Zr_In (site 2 of 2) in InGaAlN3 [Cm] (1/6 substitution) was studied in LAK, where its calculated largest E_g near the Fermi energy equals 2.158 eV and its calculated E_gap (HOMO-LUMO) equals 0.000 eV.
KSnO3 [P4mm] was studied in PBE+D3, where its elastic tensor component C11 equals 101.3 GPa, its elastic tensor component C12 equals 59.91 GPa, its elastic tensor component C13 equals 27.22 GPa, its elastic tensor component C33 equals 44.25 GPa and its elastic tensor component C44 equals 19.96 GPa.
Within PBE, O_i^{0} in α-WSi2 ((001) biaxial strain ε = -2.4%, 27-atom cell, W-rich limit) is found to have a formation enthalpy of 2.98 eV.
Within SCAN, Sb substituting for W in TaWS4 [P-6m2] (1 in 4) (remark: doubtful: it includes the strain energy of another functional's geometry) is found to have a substitution energy E_sub of 4.73 eV.
Within MACE-MPA-0 (machine-learned potential), the (100) face of W2MoSi6 [C2/m] (11.7 Å thick) is found to have a surface energy per unit area of 2.24 J/m^2.
Within PBEsol, RuNbO4 [F222] is found to have a V/N of 11.7 A^3/atom.
Within r2SCAN+D3(BJ), an isolated sheet of H4SnN2F2 [C2/m] (2-layer-thick film) is found to have a cleaving energy of 0.54 J/m^2.
The (10-10) face of InAlO3 [P63/mmc] (5.6 Å thick) was studied in HSE06@PBE, where its calculated lowest direct bandgap equals 3.181 eV.
V_Ta^{0} in TiTaCN [R3m] (periodic cell with 28 atoms) was studied in r²SCAN, where its average outward movement of the atoms coordinating the defect site equals 0.062 Å and its largest displacement of a host atom equals 0.156 Å.
Ge5Si [Cm] was studied in HSE06, where its calculated largest E_g near the Fermi energy equals 0.834 eV and its calculated E_gap (HOMO-LUMO) equals 0.834 eV.
The (11-20) surface of ScGaN2 [P3m1] (10.1 Å film) was studied in r²SCAN, where its calculated band gap equals 2.26 eV.
Within PBEsol, the (111) face of δ-TiH2 [Fm-3m] (12.8 Å thick) (remark: doubtful: it includes the strain energy of another functional's geometry) is found to have a surface energy per unit area of 1.61 J/m^2.
Within PBE, the (010) face of monoclinic ZrO2 [P21/c] (10.4 Å thick) (remark: doubtful: it includes the strain energy of another functional's geometry) is found to have a surface energy per unit area of 2.28 J/m^2. Measurements on ZrO2 (monoclinic, P21/c) find a mean surface energy of 2.9 J/m² (surface enthalpy, hydrated surface, averaged over facets, calorimetry on nanoparticles).
Within PBEsol, Na3Ba3Bi2P [P-6] is found to have a CBM effective mass of 0.10 m₀.
N_O (next to 1 Si and 2 Ti) in TiSiO4 [Cmmm] (1/16 substitution) was studied in LDA, where its total spin moment per cell equals 0.926 μ_B and its largest on-site spin moment equals 0.186 μ_B.
An isolated sheet of SnPb3O4 [I4mm] (3-layer-thick film) was studied in rVV10 (remark: doubtful), where its E_vac − E_CBM equals 2.34 eV.
Within EAM (force field), the (100) surface of Co2PtAl [I4/mmm] (9.1 Å film) is found to have a surface energy per unit area of 1.94 J/m^2.
An isolated sheet of Mo2WS3Te3 was studied in r²SCAN (remark: doubtful), where its VBM depth below vacuum equals 5.97 eV.
Within MACE-MPA-0+D3(BJ) (machine-learned potential), the (100) face of Li2GeO3 [Cmc21] (9.6 Å thick) is found to have a surface energy per unit area of 0.89 J/m^2.
The (11-20) face of CaCuAlSb2 [P3m1] (6.6 Å thick) was studied in PBE (remark: doubtful: it includes the strain energy of another functional's geometry), where its surface energy per unit area equals 0.51 J/m^2.
1T-NiTe2 was studied in PW91, where its electronic density of states near the Fermi level (within about 0.4 eV) equals 0.538 states/eV per atom.
V_W^{0} in W2MoCrN4 [P-3m1] (periodic cell with 32 atoms) was studied in PBEsol (remark: doubtful), where its average outward movement of the atoms coordinating the defect site equals 0.026 Å and its largest displacement of a host atom equals 0.190 Å.
Within PBE, V_Sc^{0} (site 1 of 3) in Sc6InAlN8 [Pmmm] (32 atoms per supercell, pure elements as reference) is found to have a formation enthalpy of 8.48 eV.
Within PBEsol, the (110) surface of In2O3 [C2/m] (12.7 Å film) is found to have a surface energy per unit area of 1.29 J/m^2.
Within WC, the (100) face of Sr2TiSnO6 [I4/m] (11.2 Å thick) is found to have an E_vac − E_CBM of 3.67 eV.
Ag3Cd [P63/mmc] was studied in RPBE (remark: doubtful), where its electronic density of states near the Fermi level (within about 0.2 eV) equals 0.240 states/eV per atom.
Within PBEsol, the (110) face of tetragonal MoB (5.5 Å thick) is found to have a mean nearest-neighbor separation of 2.039 Å, a film thickness measured between the outermost atomic centers of 4.362 Å and a minimum atomic pair distance r_min of 1.805 Å.
V_Ga^{0} in CuAu-I ordered InGaAs2 [P-4m2] (32 atoms per supercell, pure elements as reference) was studied in PBEsol, where its formation enthalpy equals 3.26 eV.
Within HSE06, S_Mo^{0} in a sheet of MoW2S6 (periodic cell with 36 atoms) is found to have a VBM depth below vacuum of 5.69 eV.
Within HSE06@PBE, CdZnSSe [P3m1] is found to have a calculated lowest direct bandgap of 1.438 eV. In the lab, Cd0.5Zn0.5S0.5Se0.5 (wurtzite, P63mc) shows a band gap of 2.45 eV (film, 300 K, optical transmission).
Sb_Ge (site 6 of 9) in Ge3Si [P3m1] (1/27 substitution) was studied in LDA (remark: doubtful: it includes the strain energy of another functional's geometry), where its substitution energy E_sub equals 0.83 eV.
The (001) surface of bcc Fe [Im-3m] (5.6 Å film) was studied in PBEsol, where its electronic density of states near the Fermi level (within about 0.2 eV) equals 1.490 states/eV per atom, its DOS spin polarization near E_F equals -55.29 % and its largest on-site spin moment equals 2.839 μ_B.